Task: estimate the GGA-PBEsol result for Al2 Au3 Cu2 Pd2 [P3m1, #156] (uniaxially strained by -0.75% along [0001]).
Answer: volume 15 Å³ per atom

Q: What does GGA-PBEsol give for Fe1 Li3 [Pm-3m, #221]?
A: The density of states within about 0.2 eV of the Fermi level is 1.354 states/eV per atom, the mean Fermi velocity is 1.854 10⁵ m/s, the spin polarisation near the Fermi level is -71.03 % and the largest spin moment on one atom is 2.881 μB.

Q: What does LDA+U give for cubic perovskite KNiF3 [Pm-3m, #221] (remark: not the ground state)?
A: The volume is 12 Å³ per atom.

Q: What does DFT-LDA give for F3 Fe1 Li1 [Cmc21, #36] ((001) plane strained biaxially by -1.2%)?
A: The longest distance from F to its first shell of neighbours is 2.076 Å and the strain normal to the (001) plane is 1.018 %.

Q: What does GGA-PBE give for CuZn4O5 [Imm2] (remark: doubtful: the run may have ended in a false, metastable or unconverged electronic or spin state)?
A: The density of states within about 0.2 eV of the Fermi level is 0.547 states/eV per atom and the largest spin moment on one atom is 0.000 μB.

Task: estimate the r2SCAN meta-GGA result for Ga4 Na9 [Cmcm, #63] ((001) plane strained biaxially by -4.5%).
Answer: volume 24 Å³ per atom

Task: estimate the GGA-PBE result for Cs2 I6 Pb1 Sn1 [P4/mmm, #123].
Answer: density 4.373 g/cm³, mean distance to the nearest neighbour 3.424 Å, lattice constant a 6.358 Å, lattice constant c 12.71 Å and mean distance from the I site to its 2 nearest neighbours 3.179 Å

Task: estimate the PET-OMat-S (machine-learned potential) result for Nb4 W3 [R-3m, #166].
Answer: volume 18 Å³ per atom

Q: What does BLYP give for MgZn4S5 [R3m] (at 4 GPa)?
A: The mean electron mass is 0.18 electron masses.

Task: estimate the rev-vdW-DF2 result for Ta2PbS6 [C2/m].
Answer: volume 21 Å³ per atom

Task: estimate the PET-OMat-S (machine-learned potential) result for Al1 Fe1 O6 Sr2 [P4/mmm, #123].
Answer: volume 12 Å³ per atom

Task: estimate the MACE-MPA-0 (machine-learned potential) result for TlAsGe2N4 [I-4].
Answer: lowest optical phonon at the zone centre (negative if imaginary) -158.0 cm⁻¹

Q: What does MS2 give for Fe3 Ni1 [Pm-3m, #221] (remark: doubtful)?
A: The density of states within about 0.2 eV of the Fermi level is 1.305 states/eV per atom and the mean Fermi velocity is 3.155 10⁵ m/s.

Experimentally, Ba1 O3 Ti1 (Amm2) at ambient pressure has a volume of 12.87 Å³/atom (diffraction).
Task: estimate the GGA-PBE result for Ba1 O3 Ti1 [Amm2, #38] (under 3 GPa pressure).
Answer: volume 13 Å³ per atom

Task: estimate the LAK result for LiMg14Sn [Amm2].
Answer: density of states within about 0.4 eV of the Fermi level 0.338 states/eV per atom

Task: estimate the GGA-PBEsol result for Co1 Ir1 Ni1 [P3m1, #156] (remark: doubtful).
Answer: density of states within about 0.4 eV of the Fermi level 1.405 states/eV per atom and largest spin moment on one atom 1.603 μB

Q: What does SevenNet-0 (machine-learned potential) give for cubic perovskite CsCaF3 [Pm-3m] (+2.25% shear strain between [110] and [001])?
A: The energy relative to the unstrained cell is 0.703 meV/atom and the shear stress is 0.521 GPa.

Q: What does HSEsol give for ordered Cd0.5Zn0.5O [P3m1, #156]?
A: The calculated band gap is 1.4 eV.

Task: estimate the DFT-LDA result for Co2 Fe3 Ni1 [P4/mmm, #123] (uniaxially strained by +3% along [001]) (remark: doubtful: the average over energy may be far from the value at the Fermi level itself, and can even change the other way).
Answer: density of states within about 0.2 eV of the Fermi level 1.207 states/eV per atom and spin polarisation near the Fermi level -73.91 %

Experimentally, unstrained ZnS (cubic, F-43m) has an electron mass of 0.34 m_e.
Q: What does DFT-LDA give for zincblende ZnS [F-43m, #216] (+2.4% biaxial strain parallel to (001), zero out-of-plane strain)?
A: The mean electron mass is 0.16 electron masses.

Q: What does SevenNet-0 (machine-learned potential) give for In4 Mg1 O8 Zn1 [F-43m, #216]?
A: The shear modulus (Hill average) is 48.46 GPa, the Young's modulus (Hill average) is 129.4 GPa, the elastic constant C11 is 180.3 GPa, the elastic constant C12 is 106.1 GPa, the elastic constant C44 is 57.96 GPa and the Poisson's ratio (Hill average) is 0.335.

Task: estimate the r2SCAN meta-GGA result for LiPdZn2 [Fm-3m] (at 5 GPa).
Answer: density of states within about 0.2 eV of the Fermi level 0.287 states/eV per atom, mean Fermi velocity 11.21 10⁵ m/s, shear modulus (Hill average) 31.29 GPa, Young's modulus (Hill average) 86.59 GPa, elastic constant C11 131.6 GPa and elastic constant C12 120.3 GPa

Task: estimate the rev-vdW-DF2 result for Mg1 Se1 Sn1 Te1 [P-6m2, #187] (under 0.5 GPa pressure).
Answer: calculated band gap 0.0 eV

Q: What does GFN1-xTB (tight binding) give for B5 In1 N4 P2 [Amm2, #38] (remark: without LO-TO splitting)?
A: The top optical phonon is 1440 cm⁻¹.

Q: What does HSE06@PBE give for ordered Hf0.5Zr0.5O2 [P21, #4] (+1.6% biaxial strain parallel to (100), zero out-of-plane strain)?
A: The calculated smallest direct gap is 5.713 eV.

Measurements on NaI (Fm-3m) at ambient pressure find a melting point of 659.3 °C.
Q: What does r2SCAN meta-GGA give for NaCl-type NaI (under 4 GPa pressure)?
A: The melting point is 1521 K.

Task: estimate the r2SCAN meta-GGA result for a 2D sheet of Mo1 Se1 Te1 (remark: doubtful).
Answer: electron affinity 3.6 eV

Task: estimate the SevenNet-0 (machine-learned potential) result for Br2 Ca2 O1 [Cmmm, #65].
Answer: volume 24 Å³ per atom

Q: What does GGA-PBEsol give for orthorhombic LaScO3 [Pnma, #62] (uniaxially strained by +1.5% along [100])?
A: The lowest optical phonon at the zone centre (negative if imaginary) is 89.55 cm⁻¹.

Task: estimate the GGA-PBE result for C3 Ta2 Ti1 [Immm, #71].
Answer: longest distance from Ti to its first shell of neighbours 2.218 Å

Task: estimate the DFT-LDA result for MoSi2-type AlAu2 [I4/mmm].
Answer: density of states within about 0.2 eV of the Fermi level 0.236 states/eV per atom and mean Fermi velocity 12.37 10⁵ m/s

Task: estimate the HSE06@PBE result for Ba1 O6 Sr1 Zr2 [P4/mmm, #123] ((001) plane strained biaxially by +1.5%).
Answer: calculated band gap 5.0 eV